First-principles data

Pr2Co14Al3 [R-3m] | DFT-r2SCAN (remark: 4f moments left out) | magnetic moment 1.14 μB/atom
VSeCl [I-4m2] | DFT-r2SCAN | magnetic moment 0.67 μB/atom
Ge5Te6 [R-3m], (0001) surface | DFT-r2SCAN | surface energy 0.06 J/m2
ScO (scandium monoxide) [Pmmn] | DFT-r2SCAN | resistivity at 300 K of a square wire 8 nm wide in r2SCAN, with any correction for spin-orbit coupling 48.7 μΩ cm | Drude lifetime of the electrons at 300 K in r2SCAN, with any correction for spin-orbit coupling 22.5 fs | phonon-limited resistivity at 77 K by Ziman's formula in r2SCAN, with any correction for spin-orbit coupling 2.90 μΩ cm | plasma energy in r2SCAN, with any correction for spin-orbit coupling 2.30 eV | rise of the phonon-limited resistivity with temperature at 300 K in r2SCAN, with any correction for spin-orbit coupling 0.442 % per K | ratio of the highest to the lowest resistivity by direction 3.83
Mg2TiO2(BO3) [Pbam] | Boltzmann equation in r2SCAN (remark: without scattering by spins) | ratio of the best direction's lattice thermal conductivity to the worst's at 300 K by the Boltzmann equation in r2SCAN 2.77 | lattice thermal conductivity in r2SCAN at 300 K in the worst direction 8.46 W/(m K) | mean lattice thermal conductivity at 300 K by the Boltzmann equation in r2SCAN 13.87 W/(m K)
ilmenite-type zinc metagermanate(0001) surface [R-3] | DFT-r2SCAN | semilocal ionisation energy 6.71 eV | semilocal electron affinity 3.51 eV
Au2Cd3 [P-3m1] | r2SCAN, from the Fermi surface | mean plasma frequency 7.37 eV
AgCuVO4 [Pnma] | DFT-r2SCAN | density 5.70 g/cm³ | energy above competing phases 12 meV/atom | cohesive energy 4.77 eV/atom
CaTa2O6 (calcium metatantalate) [Pnma] | DFT-r2SCAN | lattice thermal conductivity in its best direction at 300 K by the Boltzmann equation in r2SCAN 9.82 W/(m K)
InGa3O6 [Cm] | DFT-HSE06 | calculated band gap 3.72 eV [experiment: (In0.25Ga0.75)2O3 (alloy): band gap 4.55 eV (PLD film)]
chalcopyrite MgSiAs2 [I-42d] | DFT-HSE06 | lattice thermal conductivity in HSE06 at 300 K in the best direction 19.98 W/(m K)
Nb2RuB2 [P4/mnc] | DFT-r2SCAN | resistivity at 300 K of a square wire 8 nm wide in r2SCAN, with any correction for spin-orbit coupling 84.1 μΩ cm | Drude lifetime of the electrons at 300 K in r2SCAN, with any correction for spin-orbit coupling 7.7 fs | phonon-limited resistivity at 77 K by Ziman's formula in r2SCAN, with any correction for spin-orbit coupling 7.21 μΩ cm | plasma energy in r2SCAN, with any correction for spin-orbit coupling 3.12 eV | rise of the phonon-limited resistivity with temperature at 300 K 0.400 % per K | ratio of the highest to the lowest resistivity by direction in r2SCAN, with any correction for spin-orbit coupling 1.03
monoclinic double perovskite Sr2InNbO6(11-1) surface | DFT-r2SCAN | surface energy 1.23 J/m2
CsPaO3 [Pm-3m], (100) surface | DFT-r2SCAN | ionization potential 4.15 eV
ilmenite silver antimonate [R-3] | DFT-r2SCAN | electronic permittivity by r2SCAN 4.30
NaCl-type barium oxide, temperature: 300, carriers: holes, doping: 19 | r2SCAN's bands with HSE06's correction to the gap (with spin-orbit coupling) | calculated band gap with spin-orbit coupling 3.28 eV [experiment: band gap 3.8 eV (cubic, 300 K)]
zircon-type lanthanum vanadate | r2SCAN+rVV10 | bulk modulus 120 GPa [experiment: LaVO4 (I41/amd): bulk modulus 93 GPa (nanostructure, high-pressure XRD)]
wolframite-type MnMoO4 [P2/c] | r2SCAN+U+rVV10 (remark: without LO-TO splitting) | highest zone-center phonon 829 cm-1 [experiment: MnMoO4 (C2/m): highest zone-centre phonon 944 cm⁻¹ (powder, Raman spectroscopy)]
Mg2NiWO6 [R3] | r2SCAN+U+rVV10 | largest atomic moment 1.69 μB | magnetisation 0.00 T | lead of parallel spins over the best other order -4 meV per magnetic atom
PbFCl-type lanthanum fluorosulfide | r2SCAN+rVV10 | volume 18.9 Å³/atom [experiment: volume 18.96 Å³/atom (diffraction)]
Ag2CuFeO4 [P2/m], temperature: 300, grain: 1 | r2SCAN+U (remark: without scattering by spins) | lattice thermal conductivity in its best direction at 300 K by the Boltzmann equation in r2SCAN+U 30.54 W/(m K) | mean lattice thermal conductivity with one isotope of each element at 300 K by the Boltzmann equation in r2SCAN+U 22.02 W/(m K) | lattice thermal conductivity along a at 300 K by the Boltzmann equation in r2SCAN+U 17.12 W/(m K) | lattice thermal conductivity along b at 300 K by the Boltzmann equation in r2SCAN+U 17.63 W/(m K) | lattice thermal conductivity along c at 300 K by the Boltzmann equation in r2SCAN+U 29.45 W/(m K)
AgCuCdSiTe4 [I-4] | DFT-HSE06 | calculated band gap 1.43 eV
MgAu3 [Pm-3m] | DFT-r2SCAN | volume 17.3 Å³/atom [experiment: MgAu3 (Cmcm): volume 16.92 Å³/atom (diffraction)]
MnTiO3 [R3c] | Boltzmann equation in r2SCAN+U (remark: without scattering by spins) | ratio of the best direction's lattice thermal conductivity to the worst's at 300 K by the Boltzmann equation in r2SCAN+U 1.03 | lattice thermal conductivity in its worst direction at 300 K by the Boltzmann equation in r2SCAN+U 7.40 W/(m K) | mean lattice thermal conductivity at 300 K by the Boltzmann equation in r2SCAN+U 7.54 W/(m K) | mean lattice thermal conductivity in r2SCAN+U at 300 K in grains of 50 nm 4.3 W/(m K)